First-principles data

When a Ga-for-B substitution (Ga<sub>B</sub>) in beta-WB (1 out of 14) is calculated with LDA (remark: doubtful: it includes the strain energy of another functional's geometry), the substitution energy is 3.10 eV.
We ran SCAN+rVV10 on neutral Li in an interstitial position (Li<sub>i</sub>) in Sr<sub>2</sub>ScSbO<sub>6</sub> [C2/m, no. 12] (30-atom cell, chemical potentials of the pure elements) (remark: doubtful: it includes the strain energy of another functional's geometry) and found that its formation energy is 2.37 eV.
We ran TPSSh on NaO [P6<sub>3</sub>/mmc, no. 194] and found that its calculated widest gap near the Fermi level is 3.236 eV and its calculated gap between filled and empty levels is 3.236 eV.
We ran PET-OMat-S (machine-learned potential) on a Si-for-Al substitution (Si<sub>Al</sub>) in HfTiPd<sub>4</sub>Al<sub>2</sub> [P-6m2, no. 187] (1 out of 8) and found that its substitution energy is 0.27 eV.
We ran PBEsol on Nb<sub>3</sub>VO<sub>10</sub> [P1, no. 1] and found that its hole mass (harmonic mean over directions) is 3.163 m_e and its energy of mixing from Nb2O5 and V2O5 in the C2/c structure is 10.71 meV/atom.
We ran PBEsol on bowieite (Rh<sub>2</sub>S<sub>3</sub>) and found that its formation energy is -0.61 eV per atom. In experiments on it, the formation enthalpy is -260 kJ/mol (298 K, thermochemical tables).
We ran PBEsol on LuGaB<sub>2</sub>O<sub>6</sub> [R-3, no. 148] and found that its shear modulus (Hill average) is 82.71 GPa, its Young's modulus (Hill average) is 214.8 GPa, its elastic constant C11 is 354.3 GPa and its elastic constant C12 is 138.6 GPa.
We ran HSE06 on Co substituting for Bi in rhombohedral Bi [R-3m] (1 in 32) (remark: doubtful) and found that its density of states within about 0.4 eV of the Fermi level is 0.202 states/eV per atom.
When Co<sub>2</sub>ZnGe(110) [P4/mmm, no. 123] (film 4.0 angstroms in thickness) is calculated with PBEsol, the density of states within about 0.2 eV of the Fermi level is 1.542 states/eV per atom, the spin polarisation near the Fermi level is -67.87 % and the largest spin moment on one atom is 0.804 μB.
When a (10-11) film of IrRh<sub>2</sub>In<sub>4</sub> (approximately 8 Å thick, indexed in the ordered unit cell, with Al on the outermost In sites) is calculated with PBEsol+DMFT, the largest lasting moment of a d shell in the paramagnet is 0.101 μB, the largest instantaneous moment of a d shell is 1.127 μB and the mass enhancement of the quasiparticles is 1.084.
When a Ge-for-Ga substitution (Ge<sub>Ga</sub>) (site 1 of 3) in Ca<sub>3</sub>Ga<sub>5</sub> [P2<sub>1</sub>/m, no. 11] (1 out of 20) is calculated with r²SCAN, the substitution energy is -0.33 eV.
We ran N12 on LuF<sub>3</sub> [Pm-3m, no. 221] and found that its calculated widest gap near the Fermi level is 7.718 eV and its calculated gap between filled and empty levels is 7.718 eV.
When Hf<sub>4</sub>ZrC<sub>2</sub>N<sub>3</sub>(110) [C2/m, no. 12] (film 9.1 angstroms in thickness) is calculated with r²SCAN+rVV10+SOC, the work function is 3.98 eV.
When Sn2CdTe3 [Fmmm] is calculated with OFR2, the density of states within about 0.4 eV of the Fermi level is 0.220 states/eV per atom.
We ran r²SCAN on Ag<sub>3</sub>Au<sub>2</sub>In [P1, no. 1] and found that its density is 12.78 g/cm³, its mean distance to the nearest neighbour is 2.896 Å, its lattice constant a is 5.071 Å, its lattice constant b is 5.092 Å, its lattice constant c is 5.592 Å and its mean distance from Ag to its 12 nearest neighbours is 2.944 Å.
When a neutral Al-on-Ga antisite (site 1 of 3) in InGa3AlSb5 [P1] (30-atom cell, from the pure elements) is calculated with LDA (remark: doubtful: it includes the strain energy of another functional's geometry), the formation energy is -0.07 eV.